First-principles data

Y2ScAlO6 (space group P4/mmm, tetragonal) by DFT-PBEsol => V/N 11.2 Å³/atom
ZrSnS4 (space group P2/m, monoclinic) by r2SCAN+rVV10 (remark: doubtful: the gap is so narrow that the bands may be inverted) => directionally averaged hole effective mass (harmonic mean) 0.643 m_0
1T-HfSe2 (space group P-3m1, trigonal), -0.5% biaxial strain in the (0001) plane by PBE+D3(BJ) => strain energy 0.585 meV/atom, mean in-plane stress σ_∥ (positive = tensile) -0.725 GPa
Al2PAs (space group R3m, rhombohedral), +1.2% shear strain between [0001] and [1-100] by MACE-MPA-0 (machine-learned potential) => strain energy 0.341 meV/atom, τ_shear 0.414 GPa
c-BN by r2SCAN+D4 => arithmetic mean of the Voigt and Reuss shear moduli 406.4 GPa, VRH Young's modulus 908.7 GPa, c11 828.4 GPa, c12 180.6 GPa, c44 472.9 GPa [experiment: shear modulus 405 GPa (cubic (c-BN)), Young's modulus 890 GPa (cubic, polycrystal, sintered single-phase compact), C11 820 GPa, C12 190 GPa (cubic, 298 K), C44 480 GPa (cubic)]
Sn7ZnO8 (space group Pmm2, orthorhombic), -1% biaxial strain in the (001) plane by DFT (LDA) => directionally averaged hole effective mass (harmonic mean) 1.488 m_0
HfZr2TiO8 (space group I-42m, tetragonal), +1.5% uniaxial strain along [110] by DFT-PBEsol (remark: doubtful) => effective mass of electrons 2.86 m_0
Co3NiCu3Zn (space group P-6m2), at 2 GPa by DFT-PBEsol => magnetic moment 0.62 Bohr magnetons per atom